Within MACE-MPA-0 (machine-learned potential), HfZrSr2O6 [P4/mmm] is found to have an average volume per atom of 14.5 Å3/atom. Ba2BiTaO6 [R-3] (+2% uniaxial strain along [1-100]) was studied in MACE-MPA-0 (machine-learned potential) (remark: doubtful: the cells may differ in a second way, such as a distortion that only some of them made, so their differences needn't come from the stated change), where its average volume per atom equals 16.4 Å3/atom. Within PBE+U, CoKCsF4 [P1] is found to have an average volume per atom of 18.2 Å3/atom. Within rev-vdW-DF2, ZrCl3 (zirconium trichloride) [P63/mcm] ((0001)-plane biaxial strain: -0.8%) is found to have an average volume per atom of 26.1 Å3/atom. Experiment gives unstrained ZrCl3 (C2/m) a volume of 40.84 Å³/atom (diffraction). Within SevenNet-l3i5+D3(BJ) (machine-learned potential), tetragonal BaTiO3 [P4mm] is found to have an average volume per atom of 13.1 Å3/atom. Experiment gives it a volume of 12.85 Å³/atom (diffraction). Within DFT (LDA), wurtzite CdSe [P63mc] is found to have an average volume per atom of 27.3 Å3/atom. Experimentally, it has a volume of 28.05 Å³/atom (diffraction). Ga5In2P7 [R3m] (+1.5% [1-100] uniaxial strain) was studied in PET-OMAD-S+D3(BJ) (machine-learned potential), where its average volume per atom equals 21.1 Å3/atom. Fe4YTmGe4 [P4/mmm] was studied in DFT-PBE, where its average volume per atom equals 16.0 Å3/atom. Within DFT (r2SCAN), TlMo3N [Pm-3m] is found to have an average volume per atom of 14.6 Å3/atom. Within RPBE, Sn3AlBa4 [Pmm2] ((001)-plane biaxial strain: +3.6%) is found to have an average volume per atom of 43.3 Å3/atom. Within DFT-PBE, TiZr2Hf3N6 [Cm] (+1% [100] uniaxial strain) is found to have an average volume per atom of 11.6 Å3/atom. vacancy-ordered double perovskite Cs2PbCl6 [Fm-3m] was studied in PBEsol+D3(BJ), where its average volume per atom equals 28.9 Å3/atom. When it is measured, the volume is 31.57 Å³/atom (diffraction). Within DFT (r2SCAN), rock-salt hafnium carbide [Fm-3m] is found to have an average volume per atom of 12.4 Å3/atom. Cs2LaYZn2Te6 [C2/m] was studied in PET-OMat-S (machine-learned potential), where its average volume per atom equals 39.2 Å3/atom. Within DFT-PBE, AlGaIn6N8 [Pm] (under 6 GPa pressure) is found to have an average volume per atom of 14.2 Å3/atom. β-Si3N4 [P63/m] (-0.5% uniaxial strain along [0001]) was studied in DFT-PBE, where its average volume per atom equals 10.6 Å3/atom. Experiment gives unstrained Si3N4 (P63/m) a volume of 10.39 Å³/atom (200 K, diffraction).